DFT results

When α-SrSiO3 (C2/c) is calculated with LAK, the a is 12.378 angstrom, the lattice parameter b is 7.173 angstrom, the length of lattice vector c is 10.943 angstrom and the β angle is 111.55 °. In the lab, SrSiO3 (C2/c) shows a = 12.305, b = 7.129, c = 10.861 Å (single crystal, single-crystal diffraction, on the paper's own axes).

We ran PBE0 on CsH2PO4 (P21/m) and found that its a is 4.933 angstrom, its lattice parameter b is 6.401 angstrom, its length of lattice vector c is 8.052 angstrom and its β angle is 109.19 °. In the lab, CsH2PO4 (P21/m) shows a = 7.899, b = 6.325, c = 4.89 Å (200 K, experimental value quoted from Frazer et al., on the paper's own axes).

When K2AgIn3Se6 (C2/c) is calculated with vdW-DF3-opt2, the a is 11.702 angstrom, the lattice parameter b is 11.700 angstrom, the length of lattice vector c is 21.323 angstrom and the β angle is 98.17 °.

When the Pd-Al compound Pd₂Al (Pnma, #62) is calculated with DFT (PBEsol), the a is 5.384 angstrom, the lattice parameter b is 4.060 angstrom and the length of lattice vector c is 7.760 angstrom.

We ran DFT (PBE) on MnP-type IrSi (Pnma) and found that its a is 5.573 angstrom and its lattice parameter b is 3.278 angstrom. In experiments on it, a = 5.558, b = 3.211, c = 6.273 Å (diffraction, on the paper's own axes).

When calcite-type VBO₃ is calculated with LAK, the a is 4.650 angstrom and the length of lattice vector c is 14.687 angstrom. Measurements on it find a = 4.573, c = 14.32 Å (diffraction).

We ran AM05 on NaCl-type SrTe and found that its a is 6.644 angstrom. As measured, SrTe (Fm-3m) has a = 6.66 Å (NaCl type, 298 K).

When orthorhombic BeSiN2 (Pna21) is calculated with LAK, the a is 4.981 angstrom, the lattice parameter b is 5.758 angstrom and the length of lattice vector c is 4.685 angstrom. When it is measured, a = 2.869, c = 4.668 Å (mean value; basic cell, superstructure ignored, on the paper's own axes).

We ran DFT (PBEsol) on tetragonal Na₃SbS₄ and found that its a is 7.089 angstrom and its length of lattice vector c is 7.208 angstrom. Experiment gives Na3SbS4 (P-421c) a = 7.16, c = 7.291 Å (tetragonal, powder, structural analysis from earlier work).

When cubic CdIn₂S₄ is calculated with BEEF-vdW, the a is 11.067 angstrom. Experiment gives CdIn2S4 (Fd-3m) a = 10.819 Å (spinel).

When hexagonal close-packed Re is calculated with optB86b-vdW, the a is 2.765 angstrom and the length of lattice vector c is 4.461 angstrom. In experiments on it, a = 2.76, c = 4.45 Å (hcp (A3), 298 K).

When CsCl-type TmZn is calculated with DFT-LDA, the a is 3.407 angstrom. In experiments on it, a = 3.516 Å (CsCl type, 298 K).

We ran r2SCAN+rVV10 on Mn₃Ta₂O₈ (manganese tantalum oxide) (I4₁/a, #88) and found that its a is 11.187 angstrom and its length of lattice vector c is 9.768 angstrom. As measured, Mn3Ta2O8 (I41/a) has a = 11.213, c = 9.772 Å (100 K, diffraction).

We ran optB88-vdW on LiN₃ (lithium nitride) (C2/m, #12) and found that its a is 5.542 angstrom, its lattice parameter b is 3.286 angstrom, its length of lattice vector c is 4.878 angstrom and its β angle is 105.08 °. Experiment gives it a = 5.627, b = 3.319, c = 4.979 Å (on the paper's own axes).

When PbB₄O₇ (Pmn2₁, #31) is calculated with revPBE+D3, the a is 10.875 angstrom, the lattice parameter b is 4.475 angstrom and the length of lattice vector c is 4.268 angstrom. As measured, it has a = 10.86, b = 4.463, c = 4.251 Å (293 K, diffraction, on the paper's own axes).

We ran r2SCANh on orthorhombic CaCl2 (Pnnm) and found that its a is 6.249 angstrom, its lattice parameter b is 6.491 angstrom and its length of lattice vector c is 4.155 angstrom. As measured, CaCl2 (Pnnm) has a = 6.261, b = 6.429, c = 4.167 Å (298 K, X-ray powder diffraction, on the paper's own axes).

When alpha-WB is calculated with SCAN, the a is 3.115 angstrom and the length of lattice vector c is 16.857 angstrom. Experimentally, it has a = 3.115, c = 16.92 Å (α-MoB type, tetragonal).

We ran r2SCAN meta-GGA on X2-Y₂SiO₅ and found that its a is 14.434 angstrom, its lattice parameter b is 6.736 angstrom, its length of lattice vector c is 10.424 angstrom and its β angle is 122.21 °. Experimentally, it has a = 14.406, b = 6.728, c = 10.421 Å (diffraction, on the paper's own axes).

We ran rev-vdW-DF2 on the Sm-Pd-Al compound SmPd₂Al₃ (P6/mmm, #191) and found that its a is 5.409 angstrom and its length of lattice vector c is 4.219 angstrom. Measurements on it find a = 5.397, c = 4.199 Å (single crystal, 20 K, single-crystal neutron diffraction).

We ran HSE06 hybrid DFT on gillespite I (BaFeSi₄O₁₀) and found that its a is 7.540 angstrom and its length of lattice vector c is 16.297 angstrom. In experiments on it, a = 7.516, c = 16.077 Å (diffraction).

We ran PBE0 on AgAsSe₂ (R3̄m, #166) and found that its a is 3.881 angstrom and its length of lattice vector c is 19.767 angstrom. Measurements on it find a = 3.915, c = 20.376 Å (diffraction).

We ran r2SCANh on Pd and found that its a is 3.906 angstrom. When it is measured, a = 3.89 Å (fcc).

When HgCdSBr (Cmmm, #65) is calculated with BLYP, the a is 12.216 angstrom, the lattice parameter b is 50.280 angstrom and the length of lattice vector c is 4.321 angstrom.

When Ba₄Ag₃Ge₂₀ (barium silver germanide) (Pm3̄n, #223) is calculated with r2SCAN0, the a is 10.830 angstrom. Experimentally, it has a = 10.84 Å (diffraction).